Calculations on SrNiF6 in R-3m (at 16 GPa) with M11 yield a calculated band gap of 9.6 eV.
Calculations on intermetallic V₂Pt in #69 with MS1 yield a calculated band gap of 0.0 eV.
With DFT-HSE06, we obtain for ordered AgZnInSe₂.₅S₀.₅ in #1 a calculated band gap of 1.0 eV.
Calculations on YNiC2 in Amm2 with LAK yield a calculated band gap of 0.0 eV.
Calculations on SnMgGe₂O₄ in #107 with MVS yield a calculated band gap of 1.7 eV.
With sX-LDA, we obtain for Rb₂KInBr₄ (rubidium potassium indium bromide) in #10 a calculated band gap of 3.4 eV.
With DFT-PBEsol, we obtain for MgSnTe₂ (magnesium tin telluride) in #166 (at 1 GPa) a calculated band gap of 0.0 eV.
Calculations on ordered Ta₀.₅Nb₀.₅SbO₅ in #38 with HISS yield a calculated band gap of 6.1 eV.
Calculations on ZnPb₆S₂Se₅ in #160 with DFT-HSE06 yield a calculated band gap of 1.3 eV.
Calculations on BeZn3S2Se2 in Amm2 with GLLB-SC yield a calculated band gap of 3.4 eV.
Calculations on CuGaCl₄ (copper gallium chloride) in #82 (+1% (001) biaxial strain) with DFT-HSE06 yield a calculated band gap of 3.9 eV.
With HISS, we obtain for Pb₂GeSSe₂ in #44 (using the Pb₂SnSSe₂ cell parameters) a calculated band gap of 1.1 eV.
Calculations on YZnP (yttrium zinc phosphide) in #187 (using the YCuP cell parameters) with DFT-HSE06 yield a calculated band gap of 0.0 eV.
With DFT-HSE06, we obtain for Sr₃GeN₃ in #148 (using the Ca₃GeN₃ cell parameters) a calculated band gap of 0.7 eV.
Calculations on In3GaSe4 in R3m (+3% biaxial strain in the (0001) plane) with evGW0@r2SCAN yield a calculated band gap of 0.6 eV.
In the lab, unstrained PdTe2 (P-3m1) shows a band gap of 0 eV (a metal, no gap). Calculations on 1T-palladium ditelluride (uniaxial [112̄0] strain of +2%, laterally clamped) with MS1 yield a calculated band gap of 0.0 eV.
With DFT-HSE06, we obtain for VW in P4/nmm a calculated band gap of 0.0 eV.
With DFT-r2SCAN, we obtain for YAlO3 in R-3c (+2.4% biaxial strain in the (0001) plane) a calculated band gap of 5.4 eV.
In experiments on Ta2O5 (phase not stated), the band gap is 4.0 eV (n-type). With AM05, we obtain for B-tantalum pentoxide in #15 a calculated band gap of 3.1 eV.
With MVS, we obtain for CsAgTe (cesium silver telluride) in #194 a calculated band gap of 1.8 eV.
With DFT-HSE06, we obtain for AgCuLa₂Zn₂P₄ in #8 a calculated band gap of 0.6 eV.
Calculations on SnGe5Se5Te in P3m1 with DFT-HSE06 yield a calculated band gap of 0.5 eV.
Experiment gives La2O3 (P-3m1) a band gap of 6.0 eV. Calculations on A-type lanthanum oxide with HSE12s yield a calculated band gap of 5.5 eV.
Calculations on RbScZnCl₆ (rubidium scandium zinc chloride) in #149 with AK13 yield a calculated band gap of 4.4 eV.
Calculations on Zn₂Ba₂Sb₂O in #194 with DFT-HSE06 yield a calculated band gap of 1.1 eV.
With DSH+SOC, we obtain for ordered AgBr₀.₂I₀.₈ in #139 (+2% biaxial strain parallel to (110), zero out-of-plane strain) a calculated band gap of 2.4 eV.
With r2SCAN+SOC, we obtain for PtCo2Al in I-4m2 a calculated band gap of 0.0 eV.
Calculations on In2Ga3As3Bi2 in R3m with optB86b-vdW yield a calculated band gap of 0.0 eV.
With HISS, we obtain for TaTi2Mo5 in I4/mmm a calculated band gap of 0.0 eV.
Calculations on ordered Li₃As₀.₅Sb₀.₅ in #187 with TASK yield a calculated band gap of 1.5 eV.
With DFT-PBEsol, we obtain for intermetallic VMnRu₂ in #123 a calculated band gap of 0.0 eV.
Calculations on Li5PTe in P4/mmm with DD-PBE0 yield a calculated band gap of 1.9 eV.